{"compound": "monoclinic PtMnSe4", "space_group": "C2/m, monoclinic", "method": "PBEsol+DMFT", "calculated bandgap [eV]": 0.0}
{"compound": "orthorhombic AgAsS", "space_group": "Pnma, orthorhombic", "method": "DFT (r2SCAN)", "ΔEf [eV per atom]": -0.1}
{"compound": "orthorhombic yttrium orthotantalate", "space_group": "Cmc21, orthorhombic", "method": "DFT (PBEsol)", "ΔEf [eV per atom]": -3.3, "lab value": "YTaO4 (M' monoclinic, P2/c): formation enthalpy -2067 kJ/mol (powder, 298 K, oxide melt solution calorimetry with literature oxide enthalpies)"}
{"compound": "tetragonal Mn2NbHf", "space_group": "P4/mmm, tetragonal", "method": "DFT-LDA", "remark": "doubtful: it includes the strain energy of another functional's geometry", "ΔEf [eV per atom]": -0.2}
{"compound": "3R-tungsten(IV) sulfide", "space_group": "R3m, rhombohedral", "method": "DFT-LDA", "mean atomic volume [A^3/atom]": 17, "lab value": "volume 17.74 Å³/atom (diffraction)"}
{"compound": "orthorhombic zirconium titanate", "space_group": "Pmmm, orthorhombic", "system": "1/1 superlattice", "method": "DFT-LDA", "calculated bandgap [eV]": 1.9, "lab value": "ZrTiO4 (alloy, Pbcn): band gap 3.65 eV (diffuse reflectance at room temperature)"}
{"compound": "monoclinic Mn8Co2PtFe", "space_group": "Pm, monoclinic", "method": "DFT (PBEsol)", "remark": "doubtful", "mean atomic volume [A^3/atom]": 11}
{"compound": "cubic AlCoBe4", "space_group": "F-43m, cubic", "method": "DFT (r2SCAN)", "E_onset (α = 10 μm⁻¹) [eV]": 0.948, "reflectivity at 589 nm [%]": 49.33, "real part of the complex refractive index at 589 nm": 4.306, "k (589 nm)": 2.417, "real part of the complex refractive index at 193 nm": 1.545, "k (193 nm)": 2.411}
{"compound": "V2RuPt", "space_group": "Pmmm", "system": "1 + 1 superlattice", "method": "RPA@r2SCAN", "ΔEf [eV per atom]": -0.4}
{"compound": "cubic GaCo2Ge", "space_group": "Fm-3m, cubic", "method": "DFT (PBEsol)", "magnetization M [μ_B/atom]": 0.3}
{"compound": "orthorhombic IrCoTa", "space_group": "Pmma, orthorhombic", "system": "2/2 superlattice", "method": "DFT (PBEsol)", "ΔEf [eV per atom]": -0.4}
{"compound": "tetragonal V3Hf", "space_group": "P4/nmm, tetragonal", "method": "DFT (r2SCAN)", "electronic DOS in a window of about ±0.4 eV centered on the Fermi energy [states/eV per atom]": 1.467}
{"compound": "tetragonal Pt6Sr2BC", "space_group": "P4mm, tetragonal", "system": "2/2 superlattice", "method": "hybrid DFT (HSE06)", "ΔEf [eV per atom]": -0.5}
{"compound": "monoclinic Cu4Ge2TeSSe4", "space_group": "Cm, monoclinic", "system": "1/1 superlattice", "method": "PET-OMat-S (machine-learned potential)", "ΔEf [eV per atom]": -0.2}
{"compound": "orthorhombic PtMg2Ba", "space_group": "Cmcm, orthorhombic", "method": "DFT (r2SCAN)", "electronic DOS in a window of about ±0.4 eV centered on the Fermi energy [states/eV per atom]": 0.522}
{"compound": "rhombohedral PbSnPt6", "space_group": "R-3m, rhombohedral", "system": "2/2 superlattice", "method": "PET-OMat-S (machine-learned potential)", "GH [GPa]": 43.98, "Young's modulus (Voigt–Reuss–Hill average) [GPa]": 122.0, "Poisson's ratio νH in the Hill approximation": 0.387, "longitudinal wave speed cL in a polycrystal [km s⁻¹]": 3.627, "S-wave velocity of the polycrystalline material [km s⁻¹]": 1.559, "Debye temperature from elastic constants [K]": 203.3}